Task: estimate the PBE result for Pb2SbTaO6 [P4/mmm, No. 123] (at 8 GPa).
Answer: average volume per atom 13.9 Å³ per atom

Q: What does vdW-DF-cx give for MgZnSe2 [P3m1] (+0.8% biaxial strain in the (0001) plane)?
A: The average volume per atom is 25.4 Å³ per atom.

Q: What does PBEsol give for NiPd2In [F-43m, No. 216] (at 4 GPa)?
A: The average volume per atom is 14.4 Å³ per atom.

Q: What does BLYP give for InAuO [Cmme, No. 67]?
A: The average volume per atom is 23.5 Å³ per atom.

Task: estimate the PET-MAD-S 1.6 (machine-learned potential) result for WMo2C3 [P-6m2, No. 187] (+2% uniaxial strain along [1-100]).
Answer: average volume per atom 10.6 Å³ per atom

Q: What does PBEsol give for KZnLaH6 [P3m1, No. 156]?
A: The average volume per atom is 10.8 Å³ per atom.

Q: What does PET-OMat-S (machine-learned potential) give for β-strontium disilicide (-3% biaxial strain in the (110) plane)?
A: The average volume per atom is 22.1 Å³ per atom.
Measurements on unstrained SrSi2 (I41/amd) find a volume of 22.63 Å³/atom (diffraction).

Task: estimate the rev-vdW-DF2 result for ordered MoSe0.5Te1.5 [Pm, No. 6] (-1% biaxial strain in the (001) plane).
Answer: average volume per atom 24.2 Å³ per atom